Calculated properties

According to MACE-MPA-0 (machine-learned potential), IrCu₃ (space group P6̄m2) has a GH of 61.11 GPa, a Hill Young's modulus EH of 163.7 GPa, an elastic tensor component C11 of 285.8 GPa, an elastic tensor component C12 of 164.2 GPa, an elastic tensor component C13 of 96.55 GPa and an elastic tensor component C33 of 255.4 GPa.
At the GGA-PBEsol level, Ta₂O₅ (space group Pmmn) (+3% (001) biaxial strain) shows a cell volume per atom of 14.5 Å³/atom. When unstrained Ta2O5 (Pmmm) is measured, the volume is 12.73 Å³/atom (diffraction).
According to GGA-PBEsol, Li₄ZnN₂ (space group R3̄m) has a ΔHf of -0.45 eV per atom.
At the HISS level, Sc₃Ir₂Ga (space group P4/mmm) (remark: without LO-TO splitting) shows a highest Γ-point phonon frequency of 342 cm⁻¹.
At the AM05 level, Sr₂Zn₃Ge (space group Pmm2) shows a DOS near EF (about ±0.2 eV) of 0.552 states/eV per atom.
At the MVS level, SnTiO₃ (space group P2₁/m) (remark: doubtful) shows an average electron effective mass of 3.43 m_0.
At the HSE level, Ni₂AgSn (space group P6₃/mmc) (same cell size and shape as Ni₂InSn) shows a calculated electronic band gap of 0.00 eV.
According to r²SCAN, CaZr2SO8 (space group Cmmm) has a cell volume per atom of 11.4 Å³/atom.
According to GGA-PBEsol, W2NiPt (space group Pmmm) has a cell volume per atom of 14.1 Å³/atom.
According to GGA-PBEsol, Mo₂RuRh₃Si₂ (space group I4mm) has a cell volume per atom of 13.3 Å³/atom.
According to LDA, In2BNAs2 (space group Cm) has a cell volume per atom of 18.2 Å³/atom.
At the r²SCAN level, Li₂CaOS (space group P4/mmm) shows a hole effective mass (harmonic mean over directions) of 0.765 m_0.